Simulation summary

Calculations on inverse spinel Fe3O4 with DFT-PBE (remark: doubtful: the average over energy may be far from the value at the Fermi level itself, and can even change the other way) yield a spin polarisation near the Fermi level of -74.42 %.
Calculations on FeCl3 [#221] (at 8 GPa) with DFT-PBE yield a volume of 23 Å³ per atom. Measurements on FeCl3 (R-3) at ambient pressure find a volume of 23.12 Å³/atom (diffraction).
With DFT (LDA), we obtain for AgNiP [#62] a volume of 13 Å³ per atom.
Calculations on Th2N2Se [#139] (lattice parameters set to Th2N2Te values) with DFT-r2SCAN yield a hole mass (harmonic mean over directions) of 0.460 m_e.
With DFT-PBEsol, we obtain for Hg2SSe [Pmc21] a volume of 27 Å³ per atom.
With DFT-PBEsol, we obtain for NaZnHF2 [Pmmm] a formation energy of -1.7 eV per atom.
With PET-OMat-S (machine-learned potential), we obtain for 10H-ZnS [#186] (-1.5% strain applied along the [11-20] axis) a volume of 20 Å³ per atom. As measured, unstrained ZnS (10-layer polytype, P63mc) has a volume of 19.76 Å³/atom (diffraction).
With DFT-PBEsol, we obtain for Na4AuBiS4 [#12] (-2.4% strain applied along the [010] axis) a longest distance from Bi to its first shell of neighbours of 2.753 Å and a mean transverse strain of 0.838 %.
With DFT-PBEsol, we obtain for V5CN4 [R-3m] (+2% biaxial strain in the (11-20) plane) a density of states within about 0.2 eV of the Fermi level of 0.762 states/eV per atom, an energy relative to the unstrained cell of 13.29 meV/atom and a mean in-plane stress, positive in tension of 11.97 GPa.
Calculations on Pb2ScBiO6 [P4/mmm] with CHGNet 0.3.0 (machine-learned potential) yield a volume of 15 Å³ per atom.
With r2SCAN+D3(BJ), we obtain for SnSSe [P21/m] (+1.6% biaxial strain in the (100) plane) a theoretical band gap of 0.9 eV. Experimentally, SnSSe (alloy, P-3m1) has a band gap of 1.59 eV (nanostructure, diffuse reflectance).
With AM05, we obtain for HfMn3Fe3SiGe5 [P2] (+1.6% biaxial strain in the (100) plane) a net magnetic moment of 0.8 μB per atom.
With HSE06@PBE, we obtain for rutile HfO2 [#136] a theoretical band gap of 5.9 eV. When HfO2 (monoclinic, P21/c) is measured, the band gap is 5.7 eV.
With DFT-r2SCAN, we obtain for SnGe3 [#160] (-0.5% strain applied along the [11-20] axis) a density of states within about 0.2 eV of the Fermi level of 0.034 states/eV per atom, an energy relative to the unstrained cell of 0.284 meV/atom and a uniaxial stress, positive in tension of -0.515 GPa.
With DFT-r2SCAN, we obtain for MgZn2-type BaMg2 a density of states within about 0.4 eV of the Fermi level of 0.769 states/eV per atom.
Calculations on GaNbO4 [#14] with DFT-r2SCAN yield a formation energy of -2.4 eV per atom.